Hf3PtS2Se6 [P2/m] by r2SCAN+rVV10 => calculated Eg^dir 0.588 eV
YBr3 (yttrium(III) bromide) [Pmmn] by DFT-r2SCAN (remark: doubtful) => hole effective mass mh* harmonically averaged over directions 1.697 m_e
BaScSiF [P4/nmm] by B1WC => calculated Eg 1.53 eV
MnRuP [P-62m] by SevenNet-l3i5 (machine-learned potential) (remark: not the ground state) => compression modulus 173 GPa; vs experimental value: bulk modulus = 158 GPa (hexagonal Fe2P-type, powder, 300 K, high-pressure synchrotron XRD)
Sb4Se3 [R-3m], +1.5% equibiaxial strain in (0001) by HSE06+D3(BJ) => volume per atom 26.6 Å³ per atom
MnPt5Co6 [Cmmm] by DFT-HSE06 (remark: doubtful: it includes the strain energy of another functional's geometry) => enthalpy of formation -0.37 eV per atom
Sr3LaRuZnO8 [Amm2], +1.6% equibiaxial strain in (100) by DFT-HSE06 => net magnetic moment μ 0.21 Bohr magnetons per atom
MnFe14Al [Cmmm], +1.5% uniaxial strain along [001] by DFT-PBEsol => net magnetic moment μ 1.90 Bohr magnetons per atom
Ni3Rh5 [P4/mmm] by DFT-PBEsol => volume per atom 12.4 Å³ per atom
C6H10ClNO2 [P-1] by HSE06+BSE => lowest direct exciton binding energy 2.428 eV, photon energy of the first optically allowed exciton resonance 5.767 eV, index of refraction at 589 nm (excitons included) 1.677
PdCN2 [P6_3/mmc] by DFT-HSE06 (remark: doubtful: a missing or small moment may come from starting with too little spin, or none) => density of states N(E) averaged over approximately EF ± 0.4 eV 0.131 states/eV per atom
CsCl-type LaIn by DFT-PBEsol => density of states N(E) averaged over approximately EF ± 0.2 eV 0.595 states/eV per atom, ⟨vF⟩ 3.312 10⁵ m/s, GH 21.98 GPa, modulus of elasticity (Hill average) 58.08 GPa, C11 65.25 GPa, C12 48.58 GPa